Pt5Ga3 (space group No. 65), neutral Pt vacancy (next to 6 Ga and 7 Pt), in the gallium-rich limit, using a cell of 32 atoms | PET-OMAD-S (machine-learned potential) | defect formation energy 0.04 eV
LaPd2Ge2(100) surface (space group No. 139), 8.7-Å-thick slab | DFT-PBEsol | E_surf 1.32 J m⁻²
TlGaSeTe (space group No. 160), Br atom occupying a Te lattice site, substitution level 1/7 | PBEsol+D3(BJ) (remark: doubtful: it includes the strain energy of another functional's geometry) | substitution energy E_sub 0.13 eV
ordered In0.5Ga0.5N(11-20) surface (space group No. 156), 8.4-Å-thick slab | PET-MAD-S 1.6 (machine-learned potential) | E_surf 1.42 J m⁻²
ordered SnS1.5Se0.5, Sb atom occupying a Sn lattice site (next to 5 S and 1 Se) in a sheet, substitution level 1/12 | DFT-PBEsol | lattice constant a 3.697 angstrom | b lattice parameter 12.75 angstrom | thickness d from the bottommost to the topmost atom 3.307 angstrom | ⟨dNN⟩ (dopant site, 6-fold coordination) 2.639 angstrom | ΔA_atom/A_atom 0.231 %
sodium tetrachlorobismuthate (space group No. 12) | PBE+D3(BJ) | volume 28.1 Å3/atom
AgPt (space group No. 123) | DFT (r2SCAN) (remark: doubtful) | DOS within ~0.4 eV of EF 0.568 states/eV per atom
Ti2HfCN2 (space group No. 164), neutral C vacancy, periodic cell with 24 atoms | DFT (LDA) | DOS within ~0.4 eV of EF 0.332 states/eV per atom
ZrSnS4 (space group No. 156), Sb atom occupying a S lattice site (site 4 of 4), substitution level 1/16 | hybrid DFT (HSE06) (remark: doubtful) | net spin magnetic moment per cell 1 μ_B
Ge2SSe (space group Pmc21) | HSE06@PBE | calculated minimum direct band gap 1.675 eV; vs measured: Ge2SSe (alloy, Pnma): smallest direct gap = 1.38 eV (polarised absorption and photoreflectance)
Zr2VN3(10-10) surface (space group No. 164), 5.4-Å-thick slab | DFT-PBEsol (remark: doubtful) | avg. NN distance rNN 2.012 angstrom | vertical distance between the film's topmost and bottommost nuclei 4.180 angstrom | shortest interatomic distance d_min 1.850 angstrom
demicheleite-(I) (bismuth thioiodide) (space group No. 62), Cl atom occupying a S lattice site, substitution level 1/8 | DFT (LDA) (remark: doubtful: it includes the strain energy of another functional's geometry) | substitution energy E_sub 0.07 eV
ordered In0.75Ga0.25Sb(010) surface (space group No. 8), 6.9-Å-thick slab | DFT-PBE | E_surf 0.38 J m⁻²
TaWSe2Te2 (space group No. 187), Al atom occupying a W lattice site, substitution level 1/4 | rev-vdW-DF2 | DOS within ~0.4 eV of EF 0.593 states/eV per atom
Ba2CaB2O6 (space group C2/m), (100) surface, 8.4 Å film | DFT-PBEsol | E_surf 0.85 J m⁻²
Co3Sn2S2 (space group R-3m), Se substituting for S, 1 in 8 | DFT-PBE | net spin magnetic moment per cell 4.005 μ_B | maximum local spin moment 0.362 μ_B
NbVO4 (space group No. 109), neutral O vacancy (next to 1 Nb and 2 V), periodic cell with 36 atoms | hybrid DFT (HSE06) | net spin magnetic moment per cell 11.99 μ_B | maximum local spin moment 1.530 μ_B
ordered Ba0.25Sr0.75FCl (space group No. 107) | DFT-PBE | bulk modulus 45 GPa
In2Al5AsSb6 (space group No. 1), Ga atom occupying an Al lattice site (site 4 of 5), substitution level 1/10 | DFT-PBE (remark: doubtful: it includes the strain energy of another functional's geometry) | substitution energy E_sub 0.05 eV
ordered Ge0.5Si0.5O2 (space group No. 9), neutral Si-on-Ge antisite (site 1 of 2), 24-atom simulation cell, with respect to the elemental phases | DFT-PBE (remark: doubtful) | defect formation energy -3.38 eV
tantalum(IV) carbide, (001) slab, approximately 13 Å thick, with Zr on the outermost Ta sites | DFT-PBEsol | DOS within ~0.2 eV of EF 0.307 states/eV per atom
wurtzite zinc monosulfide(10-10) surface, 9.7-Å-thick slab | DFT-PBE (remark: doubtful: it includes the strain energy of another functional's geometry) | E_surf 0.36 J m⁻²
romarchite (tin(II) oxide), free-standing 2D crystal, 3-layer-thick film | PBE+D3(BJ) | energy of cleavage 0.58 J m⁻²
B2PN (space group No. 8) | DFT (r2SCAN) | mean high-frequency relative permittivity 7.361 | direction-averaged n(0) 2.713